r²SCAN+D4 predicts that a neutral missing Mg atom (next to 4 S) in Mg2Zn3S4Se (space group Cm) (30-atom cell, μ_i = μ_i(pure element)) (remark: doubtful: it includes the strain energy of another functional's geometry) has a formation enthalpy of 6.4 eV.
r2SCAN meta-GGA gives CsCl-type TlI(110) (space group Pm-3m) (slab thickness = 8.9 Å) an ionization potential (IP) of 5.7 eV. Experiment gives TlI (Cmcm) an ionisation energy of 5.6 eV (photoelectric emission).
DFT (PBEsol) gives ZrGa2-type TiAl2(010) (slab thickness = 6.0 Å) a workfunction of 4.3 eV.
MACE-MPA-0 (machine-learned potential) predicts that In2GaAs3 (space group P3m1) has a cell volume per atom of 28 Å3/atom.
PET-OMat-S (machine-learned potential) predicts that Te on the S site in B1 PbS (1-in-16 replacement) has an energy of substitution of 0.7 eV.
DFT (PBEsol) predicts that the (11-20) surface of AlBN2 (space group R3m) (4.3 Å film) has an ionization potential (IP) of 4.8 eV.
PW91 gives KAlF4(100) (space group I-4m2) (slab thickness = 14.6 Å) (remark: doubtful: it includes the strain energy of another functional's geometry) a surface energy of 0.2 J m⁻².
CHGNet 0.3.0 (machine-learned potential) gives hematite (Fe2O3) a cell volume per atom of 11 Å3/atom. As measured, it has a volume of 10.09 Å³/atom (diffraction).
DFT (PBE) gives Mn substituting for Fe in C15 LuFe2 (space group Fd-3m) (1 in 16) a lattice parameter a of 7.131 Å, an average distance from the dopant site to its 6 nearest neighbors of 2.503 Å and a relative change in volume per atom of -0.367 %.
DFT (PBEsol) gives ordered AlAs0.75P0.25 (space group P-43m) an E_f of -0.5 eV atom⁻¹.
PBE0 gives Cd on the Zn site (next to 1 S and 3 Te) in Zn4SSeTe2 (space group P3m1) (1-in-16 replacement) a calculated maximum gap around the Fermi energy of 1.888 eV and a calculated gap between the highest occupied and lowest unoccupied levels of 1.888 eV.
DFT (PBEsol) predicts that Hf2ZrCN2(10-10) (space group P-3m1) (slab thickness = 8.4 Å) has an average nearest-neighbor distance of 2.124 Å, a vertical distance between the film's topmost and bottommost nuclei of 7.030 Å and a separation of the closest pair of atoms of 2.021 Å.
PBE+D3(BJ) predicts that a sheet of MgSnO2I2 (space group Pmm2) (layer count 1) (remark: doubtful) has a workfunction of 5.8 eV.
optB88-vdW predicts that a sheet of rucklidgeite (PbBi2Te4) (space group R-3m) (1 layer) has a direction-averaged hole mass m_h (harmonic mean) of 0.325 m0.
DFT (PBE) predicts that SnSi5(11-20) (space group P3m1) (H-passivated thin film, t = 6.0 Å) has an E_vac − E_CBM of 3.4 eV.
DFT (PBE) predicts that the (010) surface of NiAg2Cu2Al5 (space group Cm) (6.1 Å film) has a calculated band gap of 0.0 eV.
DFT (PBE) gives V2N (space group I41/amd) (remark: doubtful: it includes the strain energy of another functional's geometry) an E_f of -0.8 eV atom⁻¹. Measurements on V2N (P-31m) find a formation enthalpy of -264.5 kJ/mol (298 K).
DFT-LDA predicts that MoGeSi(100) (space group I4mm) (slab thickness = 6.6 Å) has a workfunction of 4.9 eV.
PBE+D3 gives a neutral missing Ge atom (4-fold site) in spinel Ge3N4 (28-atom host supercell) a calculated maximum gap around the Fermi energy of 1.478 eV and a calculated gap between the highest occupied and lowest unoccupied levels of 0.298 eV.
mBJ gives Zn on the Na site in villiaumite (NaF) (1-in-16 replacement) a net spin magnetic moment per cell of 1 Bohr magnetons and a maximum site-projected spin moment of 0.495 Bohr magnetons.
DFT (PBEsol) predicts that Mo3CP2(10-10) (space group R32) (slab thickness = 4.7 Å) has a surface energy of 2.4 J m⁻².
HSE06 hybrid DFT gives Ta2O5 (space group Cmmm) a calculated band gap of 3.6 eV. In the lab, Ta2O5 (phase not stated) shows a band gap of 4.2 eV (300 K).
PET-OMAD-S (machine-learned potential) gives Mo2WGeSi5 (space group Cm) an E_f of -0.5 eV atom⁻¹.
r2SCAN meta-GGA predicts that the (001) surface plane of rutile (TiO2) (slab thickness = 8.8 Å) has a surface energy of 1.3 J m⁻². In experiments on TiO2 (rutile, P42/mnm), the mean surface energy is 2.2 J/m² (calorimetry).
DFT (PBEsol) predicts that Al5GaN6 (space group P31m) has a static ε_r of 9.
DFT (PBE) gives ordered Hf0.75Zr0.25O2(010) (space group Immm) (slab thickness = 3.4 Å) a surface energy of 2.0 J m⁻².
DFT (PBE) predicts that cuprostibite (Cu2Sb) has a lattice parameter a of 4.025 Å, a c lattice constant of 6.144 Å, a density of 8.305 g/cc, an average nearest-neighbor distance of 2.613 Å and a separation of the closest pair of atoms of 2.586 Å. Experimentally, it has a = 4.001, c = 6.104 Å (diffraction) and a density of 8.42 g/cm³ (cuprostibite, calculated from cell, natural mineral, X-ray).
DFT (PBEsol) gives NbWC(11-20) (space group P3m1) (slab thickness = 7.7 Å) a workfunction of 3.9 eV.
DFT (PBE) gives the (10-10) surface of ZrN (space group P63/mmc) (8.3 Å film) a surface energy of 2.0 J m⁻².
LAK predicts that a neutral native S interstitial in ordered MgS0.5Se0.5 (space group P-4m2) (32-atom cell, μ_i = μ_i(pure element)) (remark: doubtful: it includes the strain energy of another functional's geometry) has a formation enthalpy of 1.3 eV.
r2SCAN meta-GGA predicts that a sheet of VCrCl6 has a total magnetic moment per atom of 0.6 μB/atom.
HSE06@PBE predicts that SnSi5Ge6 (space group Pmm2) has a calculated maximum gap around the Fermi energy of 0.772 eV and a calculated gap between the highest occupied and lowest unoccupied levels of 0.772 eV.